First-principles data

GaCu (P3m1) by GGA-PBE -> volume per atom 14.6 Å³ per atom
ordered Rb0.5K0.5MgF3 (No. 123) by GGA-PBEsol -> volume per atom 13.1 Å³ per atom
Zn3SSeTe (No. 156), biaxial ε∥ = -1%, (0001) plane by GGA-PBEsol -> volume per atom 22.8 Å³ per atom
B1 lanthanum monosulphide by WC -> volume per atom 24.6 Å³ per atom [observed: volume = 24.24 Å³/atom (diffraction)]
NbZr2CN2 (Immm) by PET-OMat-S (machine-learned potential) -> volume per atom 12.0 Å³ per atom
Ru3WO8 (R-3) by GGA-PBEsol -> volume per atom 9.6 Å³ per atom
CoNi2Ge6 (I4/mmm), +1% biaxial strain in the (001) plane by GGA-PBE -> volume per atom 15.8 Å³ per atom
BaPbHfZrO6 (No. 47), -1% [010] uniaxial strain by r²SCAN -> volume per atom 14.4 Å³ per atom
KTi2CP (No. 99), biaxial ε∥ = -0.75%, (110) plane by MACE-MPA-0 (machine-learned potential) -> volume per atom 21.2 Å³ per atom
RbCdBr3 (P63mc) by r²SCAN -> volume per atom 33.9 Å³ per atom
Nb3CN2 (No. 12), +1.2% [001] uniaxial strain by GGA-PBE -> volume per atom 11.0 Å³ per atom
2H-tungsten(IV) selenide, biaxial ε∥ = -1.2%, (0001) plane by PBE+D3(BJ) -> volume per atom 19.4 Å³ per atom [observed: unstrained WSe2 (P63/mmc): volume = 20.15 Å³/atom (diffraction)]
Rb4CuMnF8 (No. 140) by PBE+U -> volume per atom 18.4 Å³ per atom
nickel monosilicide (No. 194) by GGA-PBE -> volume per atom 15.5 Å³ per atom [observed: NiSi (Pnma): volume = 12.10 Å³/atom (diffraction)]
K2ScBO4 (F-43m) by GGA-PBEsol -> volume per atom 15.0 Å³ per atom
gold monoiodide (No. 186) by MACE-MPA-0+D3(BJ) (machine-learned potential) -> volume per atom 33.0 Å³ per atom [observed: AuI (P42/ncm): volume = 32.48 Å³/atom (diffraction)]